Computed values

formula & symmetry & system & theory & remark & result & expt. \\
\hline
aluminum sulfide (Al2S3) & R-3c, no. 167 & - & r2SCAN+rVV10 & - & volume 17.1 Å³ per atom & - \\
inverse trirutile Cr2WO6 & P42/mnm, no. 136 & (110) facet & r²SCAN & with the H2O split & adsorption energy of H2O on a metal or metalloid ion -2.44 eV & - \\
Mg2ZnS3 & Cc, no. 9 & - & r2SCAN+rVV10, averaged at 300 K & - & mean hole mass 1.29 mₑ & - \\
ilmenite sodium antimonate & - & - & r2SCAN+rVV10 & - & volume 12.8 Å³ per atom & volume = 12.92 Å³/atom (diffraction) \\
Mg2HgSe3 & Cc, no. 9 & - & HSE06 & - & calculated least direct gap 2.16 eV; calculated band gap with spin-orbit coupling 2.05 eV & - \\
Sc2TiCo5B2 & P4/mbm, no. 127 & - & PBEsol & - & shear modulus 116 GPa; Young's modulus 293 GPa & - \\
Pr5AgSn3 & P63/mcm, no. 193 & (10-12) facet & r2SCAN+rVV10 & - & work function 3.38 eV & - \\
Sb4Te3Se3 & Pmc21, no. 26 & - & r²SCAN & - & electronic permittivity by r2SCAN 17.17 & - \\
SrS2 & I4/mcm & - & r2SCAN+rVV10 & - & density 3.55 g/cm³; energy above competing phases 4 meV/atom; cohesive energy 4.35 eV/atom & - \\
Dy2PbN & P63/mmc, no. 194 & - & r²SCAN & 4f moments left out & net magnetic moment 0.00 μB per atom & - \\
Ni5Be3 & P4/mmm & - & r²SCAN & - & formation energy -0.33 eV per atom & - \\
Cr36Al18C18O & P-6m2, no. 187 & without spin polarization & r²SCAN & - & density 5.44 g/cm³; cohesive energy 4.63 eV/atom; states at Fermi level 0.659 per eV per atom & - \\
GdHg & Pm-3m & (110) surface & RPBE & - & adsorption energy of O by RPBE -2.35 eV; adsorption energy of CO by RPBE -1.05 eV; adsorption energy of O less that of CO by RPBE -1.30 eV & - \\
BiAl7C32N16H32Br24 & C2, no. 5 & - & HSE06 & - & calculated band gap 2.87 eV & - \\
Sb4Te3S3 & Pmc21 & - & G0W0 with spin-orbit coupling & - & calculated band gap 0.50 eV & - \\
In2(BO2)(BO3) & P1, no. 1 & without spin polarization & r²SCAN & - & density 5.22 g/cm³; cohesive energy 5.41 eV/atom & - \\